Sr2ZrHfO6 [P4/mmm], at 8 GPa by r2SCAN → lattice constant a 4.070 Å, lattice constant c 8.142 Å, density 6.660 g/cm³, mean distance to the nearest neighbour 2.198 Å, shortest distance from Zr to its first shell of neighbours 2.035 Å, longest distance from Zr to its first shell of neighbours 2.050 Å
GeSi<sub>11</sub>C<sub>2</sub> [#160], (0001) plane strained biaxially by +1.2% by GFN1-xTB (tight binding) → density of states within about 0.4 eV of the Fermi level 0.113 states/eV per atom
Nb2Se3Te [P3m1], P3m1 order with 20% unlike pairs by PBE → computed band gap 0.00 eV
MoW<sub>3</sub>Ni<sub>4</sub>O<sub>16</sub> [#5] by PBE+U → largest spin moment on one atom 1.800 μB
SiS2-type beryllium dibromide, uniaxial [001] strain of -3.6%, laterally clamped by HSE06@PBE → computed band gap 6.47 eV
Re<sub>2</sub>O<sub>4</sub>Cl<sub>5</sub> [#1] by r²SCAN+rVV10 → lattice constant a 5.539 Å, lattice constant b 5.926 Å, lattice constant c 7.726 Å, density 4.348 g/cm³, mean distance to the nearest neighbour 1.960 Å, shortest distance from Cl to its first shell of neighbours 2.195 Å [experiment: a = 5.78, b = 6.02 Å (crystal structure determination, on the paper's own axes)]
AlGaN<sub>2</sub> [#8], Cm configuration, 50% heteroatomic pairs by PET-OMAD-S+D3(BJ) (machine-learned potential) → volume 10.7 Å³ per atom
NbTaO<sub>5</sub> [#6], +2% axial strain in the [001] direction by LDA → hole mass (harmonic mean over directions) 1.873 m_e, energy relative to the unstrained cell 0.880 meV/atom, uniaxial stress, positive in tension 1.258 GPa
Bi<sub>2</sub>Te<sub>3</sub> (dibismuth tritelluride) [#166], (0001) plane strained biaxially by -1.6% by GFN1-xTB (tight binding) → volume 29.9 Å³ per atom [experiment: unstrained Bi2Te3 (R-3m): volume 33.95 Å³/atom (diffraction)]
VTaSe<sub>5</sub> [#107], pressurized to 6 GPa by PBEsol → volume 22.5 Å³ per atom
Sn (elemental tin) [#129], -2% axial strain in the [001] direction by PBEsol → volume 28.0 Å³ per atom [experiment: unstrained Sn (I41/amd): volume 27.05 Å³/atom (diffraction)]
ordered AlIn0.5Ga0.5O3 [R3, No. 146], external pressure of 2 GPa by HSE06@PBE → computed smallest direct gap 5.174 eV
In<sub>2</sub>AsSb [#156] by PBE → volume 32.7 Å³ per atom
Cu<sub>7</sub>InO<sub>4</sub> [#12] by HSE06 → computed band gap 1.35 eV
NaYS2 [R-3m] by PBE → volume 22.9 Å³ per atom [experiment: volume 22.49 Å³/atom (302 K, diffraction)]
Be<sub>2</sub>HgCdS<sub>4</sub> [#156], -0.75% axial strain in the [0001] direction by HSE06@PBE → computed smallest direct gap 1.981 eV
Ca3P2 [P-3m1] by PBEsol → volume 25.3 Å³ per atom
SnCdZn2O4 [P1] by PBE (remark: doubtful) → mean electron effective mass 0.64 electron masses
NbHf<sub>3</sub>O<sub>8</sub> [#25] by PBE → formation energy -3.20 eV per atom
Hf<sub>2</sub>SiN<sub>4</sub> [#122], (001) plane strained biaxially by -2.4% by MACE-MPA-0+D3(BJ) (machine-learned potential) → energy relative to the unstrained cell 15.15 meV/atom, mean in-plane stress, positive in tension -8.389 GPa
Zr<sub>2</sub>HfN<sub>3</sub> [#187], (0001) plane strained biaxially by -0.5% by PBEsol → strain normal to the (0001) plane 0.244 %
Cs2CuScBr6 [P4/mmm] by PET-OMAD-S (machine-learned potential) → shear modulus (Hill average) 12.16 GPa, Young's modulus (Hill average) 30.44 GPa, elastic constant C11 58.17 GPa, elastic constant C12 17.50 GPa, elastic constant C13 12.43 GPa, elastic constant C33 17.39 GPa
TaTiSi2 [Cmmm] by PBE → formation energy -0.37 eV per atom
Sn3HfF10 [Pmmm] by PBE0@PBE → computed smallest direct gap 4.201 eV
Ta<sub>2</sub>ZrHfO<sub>8</sub> [#6] by PBEsol → volume 10.9 Å³ per atom
Mo<sub>3</sub>WS<sub>8</sub> [#25], (010) plane strained biaxially by +0.75% by r²SCAN+D3(BJ) → lattice constant a 3.193 Å, lattice constant b 12.30 Å, lattice constant c 5.532 Å, density 5.564 g/cm³, mean distance to the nearest neighbour 2.405 Å, shortest distance from W to its first shell of neighbours 2.401 Å
Rb4ZnHgCl8 [Pm] by PBEsol → formation energy -1.56 eV per atom
WCrSb2 [P-6m2], on the lattice of WMoSb2 by PBEsol → net magnetic moment 0.71 μB per atom
hcp elemental magnesium [#194], (0001) plane strained biaxially by -2% by PW91 → volume 22.3 Å³ per atom [experiment: unstrained Mg (P63/mmc): volume 23.24 Å³/atom (diffraction)]
HfZrPb<sub>2</sub>O<sub>6</sub> [#99] by SevenNet-l3i5 (machine-learned potential) → lowest optical phonon at the zone centre (negative if imaginary) -48.01 cm⁻¹
TiAlPbLaO<sub>6</sub> [#131], ε<sub>biax</sub> = -3% in the (001) plane, all other strains zero by PBEsol+U → computed band gap 2.24 eV
Cd<sub>5</sub>PbS<sub>3</sub>Se<sub>3</sub> [#8] by LDA → volume 27.0 Å³ per atom